Compound; Symmetry; Case; experimental value; Theory; Remark; Result
SSeZr; C2/m, no. 12; -; -; PET-MAD-S 1.6+D3(BJ) (machine-learned potential); -; formation energy -1.73 eV per atom
wurtzite ZnTe; P63mc; -; ZnTe (P63mc): band gap 2.3 eV (nanostructure, micro-photoluminescence of single nanowires at room temperature); HSE06@PBE; -; calculated smallest direct gap 2.246 eV
InN2Sc; R-3m, no. 166; ε_[0001] = -1.5%, uniaxial; -; optB88-vdW; -; mean electron effective mass 0.76 electron masses
CoZnO2; P3m1; -; -; LDA; not the ground state; "mean Fermi velocity 1.410 10⁵ m/s; spin polarisation near the Fermi level -48.26 %; largest spin moment on one atom 2.181 μB"